{"formula": "macedonite (lead titanate)", "case": "P = 4 GPa", "xc": "PBEsol", "mean atomic volume [Å³/atom]": 12, "measured": "PbTiO3 (P4mm) at ambient pressure: volume 12.62 Å³/atom (298 K, diffraction)"}
{"formula": "Fe2Ni", "sg": "P-3m1", "xc": "EAM (force field)", "mean atomic volume [Å³/atom]": 11}
{"formula": "YN", "sg": "F-43m", "xc": "PBE", "mean atomic volume [Å³/atom]": 18, "measured": "YN (Fm-3m): volume 14.65 Å³/atom (diffraction)"}
{"formula": "Al2Ga3As5", "sg": "R3m", "xc": "GFN1-xTB (tight binding)", "mean atomic volume [Å³/atom]": 23}
{"formula": "MnFeCoNi", "sg": "#38", "xc": "PBE", "mean atomic volume [Å³/atom]": 12}
{"formula": "Ga2Al2Se3S", "sg": "P3m1", "case": "at 3 GPa", "xc": "PBE+D3(BJ)", "mean atomic volume [Å³/atom]": 22}
{"formula": "Cd3SeTe2", "sg": "I-4m2", "xc": "PBEsol", "mean atomic volume [Å³/atom]": 32}
{"formula": "ordered Sn2CdSe1.5Te1.5", "sg": "#10", "case": "P = 4 GPa", "xc": "r2SCAN", "mean atomic volume [Å³/atom]": 27}
{"formula": "AuGaF4", "sg": "#65", "xc": "MACE-MPA-0+D3(BJ) (machine-learned potential)", "remark": "doubtful: it relaxed to a cell whose proportions differ from the given one's by over 8%", "mean atomic volume [Å³/atom]": 16}
{"formula": "Nb3Si4C5Ge2", "sg": "#8", "xc": "MACE-MPA-0 (machine-learned potential)", "mean atomic volume [Å³/atom]": 13}
{"formula": "SrMn4InO7", "sg": "#36", "xc": "PBE+U", "mean atomic volume [Å³/atom]": 15}
{"formula": "ScAl4GaN6", "sg": "#156", "xc": "r²SCAN+rVV10", "mean atomic volume [Å³/atom]": 11}